crystal, space group, case, method, remark, result, expt.
VZnAs, C2, -, GGA-PBEsol, -, cell volume per atom 14 Å³ per atom, -
KSrCO3F, P-6m2, "+1.5% [0001] uniaxial strain, lateral dimensions fixed", r²SCAN, -, total (electronic + ionic) dielectric constant 10, -
PtNiSi2, P4mm, +1% [100] uniaxial strain, rev-vdW-DF2, -, cell volume per atom 13 Å³ per atom, -
ZrSiC2, P63mc, -, rVV10, doubtful: it includes the strain energy of another functional's geometry, formation energy per atom 0.0 eV atom⁻¹, -
BeCd2ZnSe4, Pm, +0.75% isotropic strain within the (100) plane, revPBE, -, average electron effective mass 0.11 m0, -
V3Mn9O16, C2, -, r²SCAN, -, total magnetic moment per atom 0.1 Bohr magnetons per atom, -
GaAl6N7, R3m, -1% isotropic strain within the (0001) plane, GGA-PBEsol, -, lattice parameter a 3.077 Å; lattice parameter c 53.49 Å; density 3.745 g/cm³; average nearest-neighbor distance ⟨d_NN⟩ 1.888 Å; smallest first-neighbour distance of nitrogen 1.883 Å; maximum first-shell N–neighbour separation r_max 1.950 Å, -
Mg2Fe5GeC2, P4/mbm, -, GGA-PBE, -, cell volume per atom 11 Å³ per atom, -
Sc3CoC4, Immm, +3% isotropic strain within the (001) plane, PET-MAD-S 1.6 (machine-learned potential), -, strain energy 20.43 meV atom⁻¹; mean biaxial stress (tension positive) 9.509 GPa, -
Ti2Ru3RhAl2, P4/mmm, +2% isotropic strain within the (001) plane, PET-OMAD-S (machine-learned potential), -, cell volume per atom 14 Å³ per atom, -
Si, Pm-3m, -, LDA, -, cell volume per atom 16 Å³ per atom, Si (Fd-3m): volume 20.02 Å³/atom (diffraction)
BaCaAsI, Pmm2, -, PBEsol+D3(BJ), -, cell volume per atom 45 Å³ per atom, -
ordered Mg0.5Zn0.5O, Cm, +2.4% [010] uniaxial strain, GGA-PBEsol, -, average electron effective mass 0.26 m0, -
ordered GeS0.5Se0.5, -, "isolated sheet, in-plane ε_xx = ε_yy = +4%", SevenNet-l3i5 (machine-learned potential), -, lowest Γ-point phonon frequency excluding acoustic modes (imaginary reported as negative) 58.81 cm-1, -
VCoSi, F-43m, +3% uniaxial strain along [001], GGA-PBE, without LO-TO splitting, highest-frequency Γ mode without LO–TO splitting 358 cm-1, -
Co6PtNi, P-6m2, +1% [11-20] uniaxial strain, GGA-PBEsol, -, lattice parameter a 5.029 Å; lattice parameter c 4.023 Å; density 11.37 g/cm³; average nearest-neighbor distance ⟨d_NN⟩ 2.446 Å; smallest first-neighbour distance of nickel 2.486 Å; maximum first-shell Ni–neighbour separation r_max 2.541 Å, -